Simulation summary

Measurements on bulk Po (β, simple rhombohedral, R-3m) find a band gap of 0 eV (metallic, no gap).
Task: estimate the DFT-PBEsol result for the (10-10) surface of rhombohedral polonium (8.2 Å thick film).
Answer: computed band gap 0.00 eV

Q: What does DFT-PBEsol give for the (0 0 1) surface of Lu2Pt (Pnma) (12.7 Å thick film)?
A: The computed band gap is 0.00 eV.

Task: estimate the DFT-HSE06 result for the (0 1 0) surface of Nb2Co3Cu (Ama2) (12.3 Å thick film).
Answer: computed band gap 0.00 eV

Task: estimate the DFT-HSE06 result for the (0 1 0) surface of Pb3SnS4 (P21/m) (4.1 Å thick film).
Answer: computed band gap 2.24 eV

Q: What does DFT-HSE06 give for NbW3C4 (Fmm2)?
A: The computed band gap is 0.00 eV.

Task: estimate the DFT-HSE06 result for the (11-20) surface of SrGaSiH (P3m1) (4.2 Å film).
Answer: computed band gap 1.11 eV

Task: estimate the HSE03 result for a nanosheet of 2H-vanadium diselenide (1L nanosheet).
Answer: computed band gap 0.74 eV

Task: estimate the DFT-HSE06 result for the (11-20) surface of Nb2CuCS2 (P3m1) (8.3 Å thick film).
Answer: computed band gap 0.00 eV

Task: estimate the DFT-PBEsol result for SnSc2Te4 (F222) (remark: doubtful: it relaxed to a cell whose proportions differ from the given one's by over 8%).
Answer: computed band gap 0.17 eV

Q: What does DFT-HSE06 give for the (10-10) surface of CaAg2Ga (R-3m) (6.5 Å thick film)?
A: The computed band gap is 0.00 eV.

As measured, Cs2SnCl6 (vacancy-ordered double perovskite, Fm-3m) has a band gap of 3.9 eV.
Task: estimate the DFT-r2SCAN result for Cs2SnCl6 (P-3m1).
Answer: computed band gap 3.17 eV

Q: What does DFT-r2SCAN give for a nanosheet of Nb2Sn3S10 (C2/m) (thickness of 2 layers) (remark: doubtful: differences from other cells or methods may come from unequal k-meshes, smearings or other settings)?
A: The computed band gap is 0.17 eV.

Measurements on La2SbO2 (anti-ThCr2Si2 type tetragonal, I4/mmm) find a band gap of 0.17 eV (film, optical absorption).
Q: What does DFT-r2SCAN give for the (1 0 1) surface of La2SbO2 (I4/mmm) (11.5 Å thick film)?
A: The computed band gap is 0.00 eV.

Task: estimate the HSEsol+SOC result for the (010) surface of Ga4AlP3Sb2 (Cm) (8.1 Å film).
Answer: computed band gap 1.50 eV

Task: estimate the DFT-HSE06 result for the (11-20) surface of ScZrSnC (P-6m2) (5.0 Å film).
Answer: computed band gap 0.00 eV

Task: estimate the HSEsol result for Sr2TaNbO6 (Fm-3m).
Answer: computed band gap 0.00 eV

Task: estimate the HISS result for PtAg8 (I4/mmm).
Answer: computed band gap 0.00 eV

Q: What does DFT-HSE06 give for the (1 0 1) surface of Ba3Lu2O6 (I4/mmm) (12.6 Å thick film)?
A: The computed band gap is 3.88 eV.

Measurements on bulk TiRuP (P-62m) find a band gap of 0 eV (a metal, no gap).
Task: estimate the DFT-r2SCAN result for the (10-10) surface of TiRuP (P-62m) (21.5 Å thick film).
Answer: computed band gap 0.00 eV

Task: estimate the r2SCAN+SOC result for In7Ag (P-6m2).
Answer: computed band gap 0.00 eV

Task: estimate the DFT-HSE06 result for the (10-11) surface of W4Ni9 (R-3m) (11.8 Å thick film).
Answer: computed band gap 0.00 eV

Q: What does DFT-r2SCAN give for Hf2Zr2PtAu3 (I4mm)?
A: The computed band gap is 0.00 eV.

Q: What does DD-r2SCANH give for SrNa2Se2 (P-3m1)?
A: The computed band gap is 4.21 eV.

Q: What does DFT-HSE06 give for the (0 0 1) surface of TiCoAl (Cmcm) (10.0 Å thick film)?
A: The computed band gap is 0.00 eV.

Q: What does HSE12s give for the (11-20) surface of ordered Zr0.5Ti0.5B2 (P6/mmm) (6.2 Å thick film)?
A: The computed band gap is 0.00 eV.

Experimentally, SrNbNO2 (alloy, I4/mcm) has a band gap of 1.9 eV (optical absorption edge).
Q: What does DFT-PBEsol give for SrNbNO2 (I4cm)?
A: The computed band gap is 1.14 eV.

Task: estimate the DFT-HSE06 result for a (100)-oriented film of Sc2Pt2Ga (approximately 8 Å thick, indexed in the ordered unit cell, with In on the outermost Ga sites).
Answer: computed band gap 0.00 eV

Task: estimate the DFT-HSE06 result for the (1 0 0) surface of WRu4Al3 (I4/mmm) (8.5 Å thick film).
Answer: computed band gap 0.00 eV

Task: estimate the DFT-HSE06 result for the (1 0 0) surface of PtPd5 (C2/m) (6.7 Å thick film).
Answer: computed band gap 0.00 eV

Task: estimate the DFT-HSE06 result for the (0 0 1) surface of BaSiSe3 (C2/m) (5.3 Å thick film).
Answer: computed band gap 3.57 eV

Experiment gives PbBi2Se4 (R-3m) a band gap of 0.32 eV.
Q: What does DFT-HSE06 give for PbBi2Se4 (C2/m)?
A: The computed band gap is 1.01 eV.

Q: What does DFT-HSE06 give for the (0 1 0) surface of BaCuBiTe3 (P21/m) (8.8 Å thick film)?
A: The computed band gap is 1.74 eV.